Computed values

We ran optB88-vdW on clausthalite (PbSe) and found that its calculated energy gap is 0.4 eV. Experimentally, PbSe (Fm-3m) has a band gap of 0.26 eV (halite, 298 K).
When Ru3Al2Si in Cmmm is calculated with optB88-vdW, the calculated energy gap is 0.0 eV.
When tetragonal Ag3CuAl4 in P4/mmm is calculated with HSE, the calculated energy gap is 0.0 eV.
We ran r²SCAN on Au2ZnGa2 in P-3m1 (on the lattice of Pt2ZnGa2) and found that its near-Fermi-level density of states (DOS, window half-width ≈ 0.2 eV) is 0.262 states/eV per atom, its Drude plasma energy ħω_p averaged over directions is 6.937 eV, its ab-plane unscreened plasma frequency is 6.971 eV, its ħω_p,c is 6.870 eV, its bulk resistivity × MFP, directional mean is 11.44 10⁻¹⁶ Ω m² and its (ρλ)_ab is 11.66 10⁻¹⁶ Ω m².
When tetragonal CuIn2 in P4/mmm is calculated with PET-OMat-S (machine-learned potential) (remark: without LO-TO splitting), the ω_max(Γ) is 170 cm^-1.
When tetragonal SiC in P42/mnm (-3% [100] uniaxial strain) is calculated with Tersoff (force field), the strain energy is 10.26 meV/atom and the uniaxial normal stress (compression negative) is -10.30 GPa.
When rhombohedral CaZnGa2 in R-3m is calculated with PET-OMAD-S (machine-learned potential), the GH is 29.26 GPa, the Young's modulus (Voigt–Reuss–Hill average) is 73.12 GPa, the C11 is 108.2 GPa, the C12 is 32.99 GPa, the C13 is 26.89 GPa and the C33 is 63.52 GPa.
We ran HSE on rhombohedral Ba2PI in R3m and found that its calculated energy gap is 2.1 eV.
When Zn2Sb2O7 in C2/c (on the lattice of Zn2V2O7) is calculated with GGA-PBEsol (remark: without LO-TO splitting), the ω_max(Γ) is 811 cm^-1.
When HfSi2C3 in Pmm2 is calculated with PET-OMAD-S (machine-learned potential) (remark: without LO-TO splitting), the ω_max(Γ) is 796 cm^-1.
When hexagonal NaAlPH in P63mc (under an applied pressure of 5 GPa) is calculated with HSE, the calculated energy gap is 3.0 eV.
We ran GGA-PBEsol on orthorhombic HfZrN2 in Pmma and found that its ΘD (elastic) is 573.5 K.
We ran r²SCAN on tetragonal In2GaSbAs2 in I-4m2 and found that its density is 5.526 g/cc, its average distance from each atom to its closest neighbor is 2.610 Å, its unit-cell edge length a is 4.320 Å, its lattice parameter c is 18.39 Å and its average nearest-neighbor distance at the 4-coordinate Sb site is 2.779 Å.
We ran GGA-PBEsol on monoclinic AuTlSe2 in C2 and found that its GH is 10.58 GPa, its Young's modulus (Voigt–Reuss–Hill average) is 27.01 GPa, its Poisson's ratio (Voigt–Reuss–Hill average) is 0.277, its polycrystalline longitudinal sound velocity is 2.001 km s⁻¹, its aggregate shear-wave velocity VS is 1.112 km s⁻¹ and its ΘD (elastic) is 122.7 K.
When tetragonal MgS in P42/mnm (under an applied pressure of 6 GPa) is calculated with GGA-PBEsol, the V/N is 16 Å^3/atom. In the lab, MgS (Fm-3m) at ambient pressure shows a volume of 17.61 Å³/atom (diffraction).
We ran r²SCAN on tetragonal BaO2 in I4/mmm (+1.5% [110] uniaxial strain, lateral dimensions fixed) and found that its strain energy is 1.367 meV/atom and its uniaxial normal stress (compression negative) is 2.151 GPa.
When trigonal Nb5TiCN5 in P3m1 is calculated with HSE, the calculated energy gap is 0.0 eV.
We ran HSE on IrPdO4 in Cmmm and found that its near-Fermi-level density of states (DOS, window half-width ≈ 0.2 eV) is 0.117 states/eV per atom, its near-EF spin polarization is -22.47 %, its GH is 98.42 GPa, its Young's modulus (Voigt–Reuss–Hill average) is 262.7 GPa, its maximum site-projected spin moment is 0.588 Bohr magnetons and its Poisson's ratio (Voigt–Reuss–Hill average) is 0.335.
When orthorhombic BeZnSeTe in Pmm2 (+2.4% [001] uniaxial strain) is calculated with SCAN, the strain energy is 2.559 meV/atom and the uniaxial normal stress (compression negative) is 1.695 GPa.
When ZrGeO4 in Cmmm is calculated with r²SCAN+D3(BJ)-ATM, the mean clamped-ion dielectric constant is 4.479 and the orientationally averaged refractive index in the long-wavelength limit is 2.116.
When rhombohedral AgKH2 in R3m is calculated with MACE-MPA-0+D3(BJ) (machine-learned potential), the formation energy is 0.2 eV per atom.
We ran CHGNet 0.3.0 (machine-learned potential) on rhombohedral InGa3PAs3 in R3m (+3% [1-100] uniaxial strain, lateral dimensions fixed) and found that its min. optical phonon freq. at Γ (imag. as negative) is 16.43 cm^-1.
We ran WC on monoclinic CuCoS2 in P21/m and found that its calculated energy gap is 0.2 eV.
We ran GGA-PBEsol on tetragonal Ta3W5 in I-4m2 and found that its formation energy is -0.1 eV per atom.